Calculated properties

HSE06 hybrid DFT run on rhombohedral GaSeTeTl (space group R3m) finished: theoretical smallest direct gap = 0.511 eV
vdW-DF-cx run on palladium finished: elastic constant C44 = 76.66 GPa, Poisson's ratio (Hill average) = 0.385, longitudinal speed of sound in a polycrystal = 4.669 km/s, transverse speed of sound in a polycrystal = 2.020 km/s, elastic Debye temperature = 277.6 K; vs measured: C44 = 71.2 GPa (0 K, low-temperature limit), Poisson's ratio = 0.39 (polycrystal, 295 K), longitudinal speed of sound = 4.64 km/s (cubic, 0 K), transverse speed of sound = 1.958 km/s (298 K, quasi-isotropic), Debye temperature = 270 K (resistivity, Bloch-Grüneisen fit, high-temperature value (theta/3 to theta))
rev-vdW-DF2 run on trigonal GST, at 1.5 GPa finished: volume = 29.1 Å³/atom
MACE-MPA-0 (machine-learned potential) run on monoclinic As4BaFe4K (space group C2/m) finished: shear modulus (Hill average) = 35.21 GPa, Young's modulus (Hill average) = 93.88 GPa
DFT (PBE) run on Pt4NiAl5 (space group P3m1) finished: formation energy = -0.71 eV/atom
PET-MAD-S 1.6 (machine-learned potential) run on NbP (space group I41md), +1.5% biaxial strain in the (110) plane, other dimensions held finished: energy relative to the unstrained cell = 8.811 meV/atom, mean in-plane stress, positive in tension = 5.832 GPa
B3PW91 run on rock-salt tin telluride, +1.6% axial strain in the [110] direction (remark: doubtful: the run may have ended in a false, metastable or unconverged electronic or spin state) finished: theoretical band gap = 0.00 eV; vs measured: unstrained SnTe (NaCl type, Fm-3m): band gap = 0.18 eV (at L)
DFT (PBEsol) run on monoclinic BaMoO8P2 (space group C2/m), +2% biaxial strain in (001), no Poisson relaxation finished: mean distance to the nearest neighbour = 1.687 Å, shortest distance from P to its first shell of neighbours = 1.521 Å, longest distance from P to its first shell of neighbours = 1.568 Å